Formula & Symmetry & System & Theory & Remark & Result & experiment \\
\hline
F6 Fe1 Ga1 Rb1 & P312 & strained +1.2% in shear between [0001] and [1-100] & r²SCAN & - & highest spin magnetic moment among all atomic sites 3.591 μB; shearing stress 0.141 GPa & - \\
wolframite-type NiMoO4 & P2/c & - & LDA & - & highest spin magnetic moment among all atomic sites 1.434 μB & NiMoO4 (C2/m): ordered moment 1.45 μB (for Ni, 1.5 K, neutron powder diffraction) \\
Ag2 Mn2 Ni1 O6 & R3 & - & HSE & - & highest spin magnetic moment among all atomic sites 2.982 μB & - \\
Cl6 Cr1 Rb1 V1 & P312 & - & v2-sregTM & - & highest spin magnetic moment among all atomic sites 3.041 μB & - \\
CmS2 & P2_1/m & [001] axis strained uniaxially by +0.8% & MS1 & - & highest spin magnetic moment among all atomic sites 6.750 μB & - \\
Cs2VI5Br & I4mm & - & MGGAC & - & highest spin magnetic moment among all atomic sites 1.246 μB & - \\
Cr1 Na1 O2 & C2/m & - & HSE & - & highest spin magnetic moment among all atomic sites 2.846 μB & - \\
H6 K1 Mn1 Na1 & P4/nmm & - & DSH & - & highest spin magnetic moment among all atomic sites 3.716 μB & - \\
Li1 O6 Ru1 Y2 & C2/m & under an applied pressure of 20 GPa & WC & - & highest spin magnetic moment among all atomic sites 1.791 μB & - \\
Ag2 Cu1 Fe1 O8 P2 & P-4 & [001] axis strained uniaxially by +1.5% & GGA-PBEsol & - & highest spin magnetic moment among all atomic sites 3.538 μB; ΔE vs. the undeformed cell 0.074 meV/atom; σ (uniaxial, tension positive) 0.123 GPa & - \\
Mn1 S2 Zn1 & P3m1 & alternating spin-up and spin-down (0001) planes & LDA & - & highest spin magnetic moment among all atomic sites 4.126 μB & - \\
Ca1 Mn1 Sb2 & P4/nmm & - & HSEsol & - & highest spin magnetic moment among all atomic sites 4.287 μB & - \\
cubic PbVO3 & - & - & LDA & doubtful & highest spin magnetic moment among all atomic sites 0.299 μB & - \\
Eu2STe & Pmc21 & - & HLE17 & - & highest spin magnetic moment among all atomic sites 6.586 μB & - \\
SmSF & R-3m & - & HSE & - & highest spin magnetic moment among all atomic sites 5.013 μB & - \\
La1 Na1 Ni6 O8 & R-3 & - & PBE+U & - & highest spin magnetic moment among all atomic sites 1.750 μB & - \\
Bi3 Ca1 Fe3 O12 Ti1 & R3 & - & BEEF-vdW & - & highest spin magnetic moment among all atomic sites 3.977 μB & - \\
double perovskite LiLa2RuO6 & - & [100] axis strained uniaxially by -2% & GGA-PBEsol & - & highest spin magnetic moment among all atomic sites 1.854 μB; ΔE vs. the undeformed cell 2.033 meV/atom; σ (uniaxial, tension positive) -2.566 GPa & unstrained LiLa2RuO6 (P21/c): ordered moment 2.2 μB (powder, for Ru, neutron diffraction) \\
Li1 Mn3 O6 & C2/m & - & LDA+U & - & highest spin magnetic moment among all atomic sites 3.815 μB & - \\
Ba2 La1 O6 Ru1 & R-3 & [1-100] axis strained uniaxially by +1.6% & vdW-DF2 & - & highest spin magnetic moment among all atomic sites 1.907 μB & unstrained Ba2 La1 O6 Ru1 (P-1): ordered moment 1.96 μB (powder, for Ru, neutron diffraction) \\
Ba1 K2 Mn1 O8 V2 & P-3m1 & +2% (11-20) biaxial strain & r²SCAN & - & highest spin magnetic moment among all atomic sites 4.475 μB; ΔE vs. the undeformed cell 4.634 meV/atom; direction-averaged in-plane stress σip (positive for tension) 2.583 GPa & - \\
Co1 O6 Pd1 Sr1 & P-31m & [0001] axis strained uniaxially by -1% & GGA-PBEsol & - & highest spin magnetic moment among all atomic sites 1.136 μB; σ (uniaxial, tension positive) -0.772 GPa & - \\
Pt2 Re2 Se5 Te3 & P3m1 & - & rev-vdW-DF2 & doubtful & highest spin magnetic moment among all atomic sites 0.403 μB & - \\
Cr1 Cs2 F6 Li1 & P-3m1 & - & AM05 & doubtful: differences from other cells or methods may come from unequal k-meshes, smearings or other settings & highest spin magnetic moment among all atomic sites 2.344 μB & - \\
Cs2MnF4 & I4/mmm & - & rSCAN & - & highest spin magnetic moment among all atomic sites 4.611 μB & - \\
Pb2FeTaO6 & Pmm2 & -1% uniaxial strain along [001] & mBEEF & not the ground state & highest spin magnetic moment among all atomic sites 4.142 μB & unstrained Pb2FeTaO6 (alloy, R3m): ordered moment 3.08 μB (for Fe, 10 K, neutron powder diffraction) \\
ZrMnO4 & P21/c & at 6 GPa & LAK & - & highest spin magnetic moment among all atomic sites 2.831 μB & - \\
Fe3 Pb1 Te2 & P6_3/mmc & - & HSE03 & - & highest spin magnetic moment among all atomic sites 3.272 μB & - \\
Ag2 Mn1 O6 S1 & R3 & - & HSE & - & highest spin magnetic moment among all atomic sites 2.954 μB; optical transition energy (median) 7.092 eV & - \\
alpha-O & C2/m & [010] axis strained uniaxially by +1% & HSE06+D3 & - & highest spin magnetic moment among all atomic sites 0.831 μB; ΔE vs. the undeformed cell -0.123 meV/atom; σ (uniaxial, tension positive) 0.054 GPa & - \\
F6 Mg1 Mn1 Rb2 & Fm-3m & alternating spin-up and spin-down (001) planes & HSE & - & highest spin magnetic moment among all atomic sites 4.647 μB & - \\
Hf1 Mn1 O4 & P2_1/c & - & optB88-vdW & - & highest spin magnetic moment among all atomic sites 2.613 μB & - \\